First-principles data

According to HSE06 hybrid DFT, PtSe (space group P42/mmc) has a computed band gap Eg of 0.93 eV.
At the r2SCAN+rVV10 level, Pb15TiO17 (space group Pmm2) shows a computed band gap Eg of 1.53 eV.
At the HSE06 hybrid DFT level, Cd2Si2As3P (space group C2) shows a computed band gap Eg of 1.73 eV.
At the r2SCAN meta-GGA level, CrCuSr2O3S (space group #129) shows a computed band gap Eg of 1.75 eV.
At the HSE06 hybrid DFT level, AgMgGaSe3 (space group Cm) shows a computed band gap Eg of 1.30 eV.
According to HSE06 hybrid DFT, Mg3Te2S (space group #156) has a computed band gap Eg of 2.56 eV.
According to GW (G0W0@HSE06), SnAl4O7 (space group #31) has a computed band gap Eg of 6.43 eV.
At the r2SCAN meta-GGA level, Ru3Sr2O10 (space group #2) shows a computed band gap Eg of 0.36 eV.
According to HSE06 hybrid DFT, WHfLi2O6 (space group #146) has a computed band gap Eg of 4.67 eV.
According to HSE06 hybrid DFT, Cs2Sr3I8 (space group C2/m) has a computed band gap Eg of 5.01 eV.
According to HSE06 hybrid DFT, BaSi2O2N2 (space group #60) has a computed band gap Eg of 4.46 eV. Measurements on BaSi2O2N2 (phase not stated) find a band gap of 6.6 eV.
According to HSE06 hybrid DFT, 1T-germanium disulfide (space group #164) has a computed band gap Eg of 1.45 eV. In the lab, GeS2 (phase not stated) shows a band gap of 3.4 eV.
At the HSE06 hybrid DFT level, Cd2AgF5 (space group #156) shows a computed band gap Eg of 2.27 eV.
According to GW (G0W0@r2SCAN), zinc-blende GaSb (space group F-43m) has a computed band gap Eg of 0.92 eV. As measured, GaSb (F-43m) has a band gap of 0.7 eV (zincblende, 300 K).
At the HSE06 hybrid DFT level, CuLa2KSe4 (space group #63) shows a computed band gap Eg of 1.79 eV.
According to HSE06 hybrid DFT, ZnSr2S3 (space group #62) has a computed band gap Eg of 3.34 eV.